DFT results

tetragonal FeSnF5 (I4, No. 79)
functional: r²SCAN+U
V/N: 15.6 Å³ per atom

KMnF4 (R-3)
functional: PBE
V/N: 16.4 Å³ per atom
observed: KMnF4 (P21/c): volume 14.15 Å³/atom (293 K, diffraction)

rock-salt CdS (Fm-3m)
functional: r2SCAN
V/N: 20.3 Å³ per atom
observed: CdS (F-43m): volume 24.81 Å³/atom (diffraction)

monoclinic Cs2InSbI6 (C2/m, No. 12)
functional: r2SCAN
V/N: 48.0 Å³ per atom

orthorhombic CsYZnTe2S (Cmcm, No. 63)
functional: r2SCAN
V/N: 32.8 Å³ per atom

hexagonal Ca2EuPt3P3 (P-62m, No. 189)
functional: r²SCAN+rVV10
V/N: 19.9 Å³ per atom

rhombohedral FeMo(SO4)3 (R3, No. 146)
functional: r2SCAN
V/N: 13.4 Å³ per atom

orthorhombic Na3NiO4 (Pmn21, No. 31)
functional: r2SCAN
V/N: 12.4 Å³ per atom

monoclinic KMnCr2Te3 (P21/m, No. 11)
functional: PBE
V/N: 25.2 Å³ per atom

UHf2N4 (Cmcm)
functional: r2SCAN
V/N: 12.6 Å³ per atom

tetragonal Li3BN2 (I-42d, No. 122)
functional: r2SCAN
V/N: 6.8 Å³ per atom
observed: Li3BN2 (P42/mnm): volume 9.45 Å³/atom (diffraction)

orthorhombic CdAs2 (Pna21, No. 33)
functional: r²SCAN+rVV10
V/N: 27.0 Å³ per atom

Li2LaNi2 (I4/mmm)
functional: r²SCAN+rVV10
V/N: 17.5 Å³ per atom

orthorhombic LaSi (Cmcm, No. 63)
functional: r2SCAN
V/N: 25.8 Å³ per atom
observed: LaSi (Pnma): volume 25.16 Å³/atom (diffraction)

trigonal Sc3Pd2Pt4Ga3 (P-3m1, No. 164), NM calculation
functional: PBE
V/N: 16.4 Å³ per atom

V2Pt3 (C2/m)
functional: r²SCAN+D4
V/N: 14.5 Å³ per atom

LiB2O2N (Cc)
functional: r2SCAN
V/N: 6.7 Å³ per atom

NaFeGe2O6 pyroxene
functional: r²SCAN+U
V/N: 11.8 Å³ per atom

orthorhombic Na4CuO4 (Cmcm, No. 63)
functional: r²SCAN+rVV10
V/N: 13.6 Å³ per atom

Tl3Au4Te3 (P-1)
functional: r²SCAN+rVV10
V/N: 28.5 Å³ per atom

hexagonal Ba2Mn2Sb2O (P63/mmc, No. 194)
functional: r²SCAN+rVV10
V/N: 27.1 Å³ per atom
observed: volume 27.50 Å³/atom (diffraction)

LuFe3B2 (P6/mmm)
functional: PBE
V/N: 11.0 Å³ per atom

tetragonal Ti5Nb7Cu2 (P4mm, No. 99)
functional: r2SCAN
V/N: 16.7 Å³ per atom

cubic LiZnSb
functional: PBE
V/N: 21.8 Å³ per atom

Fe8H (I-4m2)
functional: r2SCAN
V/N: 10.7 Å³ per atom

tetragonal RhGa3 (P42/mnm, No. 136)
functional: r2SCAN
V/N: 17.3 Å³ per atom
observed: RhGa3 (Cmc21): volume 15.56 Å³/atom (diffraction)

rhombohedral AuScS2 (R-3m, No. 166)
functional: PBE
V/N: 23.2 Å³ per atom

orthorhombic KLiSiF6 (Cmc21, No. 36)
functional: r2SCAN
V/N: 12.3 Å³ per atom

cubic PaNi (Fd-3m, No. 227)
functional: r2SCAN
V/N: 16.9 Å³ per atom

BaIn2 (P6/mmm)
functional: r2SCAN
V/N: 36.3 Å³ per atom

rhombohedral Gd2Te3 (R-3, No. 148)
functional: r²SCAN+rVV10
V/N: 36.8 Å³ per atom

Na2BeCl4 (Pnma)
functional: r²SCAN0
V/N: 23.1 Å³ per atom